compound, symmetry, case, method, remark, result, expt.
In5ScN6, "P31m, trigonal", -, PET-OMat-S+D3(BJ) (machine-learned potential), -, lowest Γ-point phonon frequency excluding acoustic modes (imaginary reported as negative) 94.40 cm⁻¹, -
Mg2SiO4, P-3m1, +3% biaxial strain in the (10-10) plane, DFT (PBEsol), -, E_strain 14.65 meV atom⁻¹; avg. in-plane stress (+ = tension) 7.211 GPa, -
LuScAl2O6, "Fm-3m, cubic", -, DFT (PBEsol), -, bulk modulus B 220 GPa, -
orthorhombic perovskite RbNbO3, -, "ε_[001] = +1.2%, uniaxial", DFT (PBEsol), -, "lowest Γ-point phonon frequency excluding acoustic modes (imaginary reported as negative) 106.4 cm⁻¹; orientationally averaged electronic relative permittivity εr,∞ 5.235; long-wavelength index of refraction (isotropic average) 2.288", -
GaAlNP, "P3m1, trigonal", "ε_[11-20] = -2%, uniaxial", DFT (PBEsol), -, lowest Γ-point phonon frequency excluding acoustic modes (imaginary reported as negative) 108.2 cm⁻¹, -
RuCo3Si4, "R3, rhombohedral", -, optB88-vdW, -, total magnetic moment per atom 0.00 μB per atom, -
Pb2ZrTiO6, "Pmm2, orthorhombic", -, DFT (PBEsol), -, E_f -2.45 eV per atom, -
brookite (TiO2), -, "(100) biaxial strain, ε = -1.5%", HSE06 hybrid DFT, -, computed direct band gap 3.763 eV, "unstrained TiO2 (brookite, Pbca): band gap = 3.1 eV"
AgVSe2, "R-3m, rhombohedral", -, DFT (PBEsol), not the ground state, theoretical density 6.948 g/cm³; average nearest-neighbor distance ⟨dNN⟩ 2.616 angstrom; unit cell dimension a 3.561 angstrom; lattice constant c 20.68 angstrom; average nearest-neighbor distance at the 6-coordinate Ag site 2.832 angstrom, -
WMoTe4, -, 2D sheet, MACE-MPA-0 (machine-learned potential), without LO-TO splitting, highest optical phonon frequency at Γ 252 cm⁻¹, -
PdNiAg2Sn4, "P-3m1, trigonal", -, SevenNet-l3i5 (machine-learned potential), -, lowest Γ-point phonon frequency excluding acoustic modes (imaginary reported as negative) 41.74 cm⁻¹, -
SrCl2, I41/amd, -, DFT (PBEsol), -, "orientationally averaged electronic relative permittivity εr,∞ 2.435; long-wavelength index of refraction (isotropic average) 1.560; birefringence n∥ − n⊥ relative to the optic axis 0.001", "SrCl2 (Fm-3m): refractive index = 1.65 (at 589 nm); SrCl2 (fluorite, Fm-3m): electronic permittivity = 2.72 (low temperature)"
Zr2HfC3, "I4/mmm, tetragonal", -, DFT (PBE), -, product of resistivity and electron mean free path along the c direction 31.98 10⁻¹⁶ Ω m², -
PtH4, "I41md, tetragonal", "(001) biaxial strain, ε = +1%", DFT (PBEsol), -, unit cell dimension a 5.322 angstrom; lattice constant c 5.488 angstrom; theoretical density 8.507 g/cm³; average nearest-neighbor distance ⟨dNN⟩ 1.615 angstrom; min. Pt–1NN distance 1.563 angstrom; maximum distance from Pt to its first-shell neighbors 1.836 angstrom, -
Sr2ScNbO6, "P4/mmm, tetragonal", -, WC, -, computed direct band gap 0.860 eV, -
PdNiSi2, "Pmn21, orthorhombic", "ε_[010] = +1.2%, uniaxial", DFT (PBEsol), -, volume 13.3 Å³ per atom, -
Ti5NbC3N3, "Cm, monoclinic", "ε_[100] = -0.8%, uniaxial", DFT (PBEsol), -, N(E) within ~0.4 eV of EF 0.327 states/eV per atom; E_strain 0.969 meV atom⁻¹; axial stress under uniaxial loading (tensile positive) -3.676 GPa, -
SnSiO4, P2, at 4.5 GPa, DFT (PBE), -, computed direct band gap 2.284 eV, -
GeSiO4, P-421m, -, RPBE, -, effective mass of electrons 0.35 m0, -
Al2O3, R3m, at 7.5 GPa, DFT (PBEsol), -, volume 8.8 Å³ per atom, Al2O3 (R-3c) at ambient pressure: volume = 8.47 Å³/atom (diffraction)
SnBi, I-4m2, +1.2% biaxial strain in the (100) plane, DFT (PBEsol), -, N(E) within ~0.2 eV of EF 0.545 states/eV per atom; average band velocity magnitude at EF 11.08 10⁵ m/s; E_strain 0.940 meV atom⁻¹; avg. in-plane stress (+ = tension) 0.180 GPa, -
Ag2InSn, "P-6m2, hexagonal", "under uniaxial strain of +1.5% in the [0001] direction, other dimensions fixed", DFT (PBE), -, average nearest-neighbor distance ⟨dNN⟩ 3.016 angstrom; min. Ag–1NN distance 2.992 angstrom; maximum distance from Ag to its first-shell neighbors 3.318 angstrom, -
BeZn3S4, "P3m1, trigonal", -, PBE0@PBE, -, computed direct band gap 4.650 eV, -
LiAgAu2Br8, P-1, -, DFT-LDA, doubtful: the gap is so narrow that the bands may be inverted, harmonic average of the effective mass of holes over crystal directions 1.638 m0, -